Computed values

Crystal, Symmetry, Case, Method, Remark, Result, expt.
CdRaSbF, P4/nmm, "Sb(Cd)^× defect, 32-atom supercell, referenced to the pure elements", PBEsol, doubtful, defect formation energy 1.47 eV, -
Sn3RhCa3(110), C2/m, 8.4 Å thick film, PBEsol, -, density of states within about 0.2 eV of the Fermi level 0.446 states/eV per atom, -
In2SrBa2As2P2, Cm, -, r2SCAN, -, energy of formation -1.02 eV per atom, -
CrSeBr, P3m1, -, r²SCAN+rVV10, -, volume 23.1 Å³ per atom, -
ZnHgMg2Te4, P-4m2, "Li(Hg) defect, 1 of 4 replaced", PBEsol, doubtful, net spin moment of the cell 0.201 μB; largest spin moment on one atom 0.023 μB, -
RuLaBa2O6, R-3, -, r2SCAN, not the ground state, largest spin moment on one atom 1.819 μB, "RuLaBa2O6 (P-1): ordered moment 1.96 μB (powder, for Ru, neutron diffraction)"
Pd14CrV, P4/mmm, "Va(Pd)^× defect (site 4 of 5), 32-atom supercell", r2SCAN, doubtful, net spin moment of the cell 7.341 μB, -
SrBaPo2, P4/mmm, -, MS2, -, volume 42.8 Å³ per atom, -
CsBr(11-20), P6_3/mmc, 12.4 Å thick film, WC, -, ionization potential 4.99 eV, CsBr (Pm-3m): ionisation energy 7.29 eV (photoelectric threshold)
Ba2BiTaO6, R-3, "Na substituting for Bi, 1 in 4", MS0, doubtful: it includes the strain energy of another functional's geometry, substitution energy 0.15 eV, -
Bi3ScBa4O12, Im-3m, "Sc(Bi)^× defect, 40-atom supercell", PBEsol, -, density of states within about 0.4 eV of the Fermi level 0.092 states/eV per atom, -
Zn4Cu8Ca, C2/m, "Hg(Zn) defect, 1 of 8 replaced", HSE06, -, substitution energy 0.52 eV, -
Pt2Mo5Ti, P-4m2, "Vac(Ti)^× defect, 32-atom supercell", MS1, -, density of states within about 0.4 eV of the Fermi level 0.937 states/eV per atom, -
HgCdSe2, P1, "Al(Hg) defect (site 1 of 2), 1 of 8 replaced", r2SCAN, -, lattice constant a 4.356 Å; lattice constant b 7.518 Å; lattice constant c 7.535 Å; mean distance from the doped site to its 4 nearest neighbours 2.429 Å; change in volume per atom -0.490 %, -
AlCo2Ta, Fm-3m, "vanadium on the tantalum site, 1 of 8 replaced", LDA, -, density of states within about 0.4 eV of the Fermi level 0.790 states/eV per atom; spin polarisation near the Fermi level -1.56 %; net spin moment of the cell 12.79 μB; largest spin moment on one atom 0.787 μB, -
PtRh(100), P4/nmm, 10.9 Å thick film, r2SCAN, -, surface energy 2.40 J/m², -
Ta3ZrCa3N8, R-3m, "Vac(Ta)^× defect, 30-atom supercell", r²SCAN+SOC, -, density of states within about 0.4 eV of the Fermi level 0.305 states/eV per atom, -
Pt4PdZn5, P4/mmm, "(101) surface, 11.2 Å film", HSE06, -, density of states within about 0.2 eV of the Fermi level 0.221 states/eV per atom, -
Al2GaLa2Si3, Pm, -, PET-MAD-S 1.6 (machine-learned potential), -, transverse speed of sound in a polycrystal 3.026 km/s; elastic Debye temperature 363.2 K, -
La2CaAs2(100), P4/mbm, 12.0 Å thick film, r²SCAN+D3(BJ), -, density of states within about 0.2 eV of the Fermi level 0.563 states/eV per atom, -
Ba3IrO6, -, "(010) film, about 12 Å thick (on the ordered crystal's own axes), with S for the outermost O", PBEsol, -, work function 3.93 eV, -
MoHfN2, P312, "W(Mo) defect (site 1 of 3), 1 of 9 replaced", r2SCAN, -, density of states within about 0.4 eV of the Fermi level 0.314 states/eV per atom, -
Ir7Ti4Ge6, Im-3m, -, r²SCAN+D3(BJ), "doubtful: the average over energy may be far from the value at the Fermi level itself, and can even change the other way", density of states within about 0.4 eV of the Fermi level 0.697 states/eV per atom, -
AuSe6Br2, P-1, "Au(i)^× defect, 27-atom supercell, referenced to the pure elements", r2SCAN, doubtful: it includes the strain energy of another functional's geometry, defect formation energy 0.78 eV, -
SrS2, C2/c, -, HSE06, -, shortest distance between two atoms 2.109 Å, -
AuMg7, Fm-3m, "Ca(Mg) defect (next to 12 Mg), 1 of 56 replaced", r2SCAN, doubtful, density of states within about 0.4 eV of the Fermi level 0.447 states/eV per atom, -
PtRhLa4Te2, P2/m, "Rh(Te)^× defect (site 1 of 2), 32-atom supercell", r²SCAN+SOC, -, density of states within about 0.4 eV of the Fermi level 0.593 states/eV per atom, -
Al12RhRu, Amm2, "Rh(Al)^× defect (next to 10 Al and 1 Ru), 28-atom supercell, referenced to the pure elements", HSE06, doubtful: it includes the strain energy of another functional's geometry, defect formation energy -2.70 eV, -
SnAg4Sb(101), P4/mmm, 13.6 Å thick film, PBEsol, -, work function 4.42 eV, -
Fe6Ge2P(10-10), P-62m, 21.8 Å thick film, r2SCAN, -, surface energy 1.52 J/m², -
Ag3Pd, P6_3/mmc, "Pt(Ag) defect, 1 of 18 replaced", LDA, -, density of states within about 0.4 eV of the Fermi level 0.350 states/eV per atom, -
Cu3Pt2Co2, C2/m, -, PET-OMat-S (machine-learned potential), -, energy of formation -0.01 eV per atom, -